Computed values

NiRu [R-3m], +3.6% biaxial strain in the (0001) plane, other dimensions held by GGA-PBEsol → density of states within about 0.2 eV of the Fermi level 1.551 states/eV per atom, mean Fermi velocity 2.943 10⁵ m/s, energy relative to the unstrained cell 58.49 meV/atom, mean in-plane stress, positive in tension 19.90 GPa
CrTiCN [P4/mmm], -1% uniaxial strain parallel to [100] by PW91 (remark: not the ground state) → density of states within about 0.2 eV of the Fermi level 0.591 states/eV per atom, mean Fermi velocity 3.376 10⁵ m/s, spin polarisation near the Fermi level 45.98 %, largest spin moment on one atom 1.806 μB
WHfSe<sub>2</sub>Te<sub>2</sub> [P-6m2], -2% uniaxial strain parallel to [11-20] by PBE+D3(BJ) → density of states within about 0.2 eV of the Fermi level 0.538 states/eV per atom, energy relative to the unstrained cell 1.630 meV/atom, uniaxial stress, positive in tension -1.280 GPa
Ti<sub>3</sub>Co<sub>3</sub>PbSi<sub>2</sub> [P-62m] by GGA-PBEsol → density of states within about 0.2 eV of the Fermi level 0.762 states/eV per atom
3R-NbSe<sub>2</sub>, (0001)-plane biaxial strain: -3% by GFN1-xTB (tight binding) → density of states within about 0.2 eV of the Fermi level 1.409 states/eV per atom, mean Fermi velocity 1.419 10⁵ m/s, energy relative to the unstrained cell 9.791 meV/atom, mean in-plane stress, positive in tension -3.198 GPa
Cr<sub>3</sub>Si [Fm-3m] by GGA-PBEsol → density of states within about 0.2 eV of the Fermi level 0.850 states/eV per atom, mean Fermi velocity 2.945 10⁵ m/s, spin polarisation near the Fermi level -2.06 %, largest spin moment on one atom 0.631 μB
WNbCN [R3m] by r²SCAN → density of states within about 0.2 eV of the Fermi level 0.334 states/eV per atom, mean Fermi velocity 6.375 10⁵ m/s
beta1-Cu<sub>3</sub>Al [Fm-3m] by GGA-PBE → density of states within about 0.2 eV of the Fermi level 0.276 states/eV per atom, mean Fermi velocity 11.65 10⁵ m/s
Ru<sub>2</sub>NiAl<sub>3</sub> [Cmmm], (001)-plane biaxial strain: +1.5% by r²SCAN (remark: doubtful: the average over energy may be far from the value at the Fermi level itself, and can even change the other way) → density of states within about 0.2 eV of the Fermi level 0.253 states/eV per atom
PtCo<sub>3</sub>SiS<sub>2</sub> [R-3m] by GGA-PBE → density of states within about 0.2 eV of the Fermi level 0.727 states/eV per atom, spin polarisation near the Fermi level 6.03 %, largest spin moment on one atom 0.686 μB
1T-PtSe<sub>2</sub>, (0001)-plane biaxial strain: +1% by PBE+D3(BJ) → density of states within about 0.2 eV of the Fermi level 0.246 states/eV per atom, energy relative to the unstrained cell 2.363 meV/atom, mean in-plane stress, positive in tension 1.909 GPa
CdMn4S5 [R-3m], +0.75% biaxial strain in the (0001) plane by GGA-PBEsol → density of states within about 0.2 eV of the Fermi level 0.463 states/eV per atom, spin polarisation near the Fermi level -19.66 %, largest spin moment on one atom 3.947 μB, mean in-plane stress, positive in tension 0.902 GPa
hcp Ir by GGA-PBEsol → density of states within about 0.2 eV of the Fermi level 1.214 states/eV per atom, mean Fermi velocity 5.162 10⁵ m/s
HfNbN2 [P-6m2] by rSCAN → density of states within about 0.2 eV of the Fermi level 0.331 states/eV per atom, mean Fermi velocity 4.689 10⁵ m/s
In<sub>2</sub>AuBi [F-43m], cell parameters taken from Li<sub>2</sub>AuBi by r²SCAN → density of states within about 0.2 eV of the Fermi level 0.400 states/eV per atom
Bi3GaSc2 [P-6m2], keeping the Sc2AlBi3 lattice by GGA-PBE → density of states within about 0.2 eV of the Fermi level 0.675 states/eV per atom
1T-TiSe2 [P-3m1] by rev-vdW-DF2 → density of states within about 0.2 eV of the Fermi level 0.313 states/eV per atom, mean Fermi velocity 3.843 10⁵ m/s
L12 PdCu<sub>3</sub>, (001)-plane biaxial strain: -3% by GGA-PBEsol → density of states within about 0.2 eV of the Fermi level 0.355 states/eV per atom, mean Fermi velocity 7.123 10⁵ m/s, energy relative to the unstrained cell 14.39 meV/atom, mean in-plane stress, positive in tension -6.673 GPa
Ti<sub>2</sub>HfCN<sub>2</sub> [Imm2], +0.5% uniaxial strain parallel to [100] by r²SCAN → density of states within about 0.2 eV of the Fermi level 0.353 states/eV per atom
fluorite-type CoSi<sub>2</sub> by DFT-LDA → density of states within about 0.2 eV of the Fermi level 0.333 states/eV per atom, mean Fermi velocity 7.589 10⁵ m/s
ThCr2Si2-type BaNi<sub>2</sub>As<sub>2</sub>, 6 GPa by GGA-PBE → density of states within about 0.2 eV of the Fermi level 0.749 states/eV per atom
TaTi<sub>3</sub>Si<sub>4</sub> [Pmmm], -1% uniaxial strain parallel to [001] by PW91 → density of states within about 0.2 eV of the Fermi level 0.585 states/eV per atom
CsTiCl<sub>3</sub> [P6<sub>3</sub>/mmc] by vdW-DF-cx → density of states within about 0.2 eV of the Fermi level 0.530 states/eV per atom, spin polarisation near the Fermi level 87.76 %
AuGa [Pnma] by r²SCAN+rVV10 → density of states within about 0.2 eV of the Fermi level 0.220 states/eV per atom
NbWSSe<sub>3</sub> [P3m1], (0001)-plane biaxial strain: +1% by PBE+D3(BJ) → density of states within about 0.2 eV of the Fermi level 0.496 states/eV per atom, energy relative to the unstrained cell 2.501 meV/atom, mean in-plane stress, positive in tension 2.172 GPa
HFeO<sub>2</sub> [Pmn2<sub>1</sub>] by GGA-PBEsol → density of states within about 0.2 eV of the Fermi level 0.460 states/eV per atom, spin polarisation near the Fermi level -99.67 %, largest spin moment on one atom 0.916 μB, energy relative to the Pnma structure -17.59 meV/atom [measured: HFeO2 (Pnma): ordered moment = 3.64 μB (for Fe, 64.8 K, neutron powder diffraction)]
TaWCo<sub>3</sub>Cu [R3m] by GGA-PBE → density of states within about 0.2 eV of the Fermi level 1.288 states/eV per atom
CdGa<sub>2</sub>As<sub>2</sub> [Cmmm], 2 GPa by r²SCAN+D3(BJ) (remark: doubtful) → density of states within about 0.2 eV of the Fermi level 0.368 states/eV per atom
Co<sub>2</sub>Ni [Cm], +2% uniaxial strain parallel to [001] by vdW-DF-cx → density of states within about 0.2 eV of the Fermi level 0.976 states/eV per atom, spin polarisation near the Fermi level -68.52 %, largest spin moment on one atom 1.625 μB
ScCu [Pm-3m], cell parameters taken from ScAg by DFT-LDA → density of states within about 0.2 eV of the Fermi level 0.826 states/eV per atom, mean Fermi velocity 4.170 10⁵ m/s
W<sub>4</sub>PBr [P4mm], cell parameters taken from W<sub>4</sub>PI by GGA-PBE → density of states within about 0.2 eV of the Fermi level 0.671 states/eV per atom
LiCaSn2 [F-43m] by GGA-PBE → density of states within about 0.2 eV of the Fermi level 0.478 states/eV per atom, mean Fermi velocity 5.658 10⁵ m/s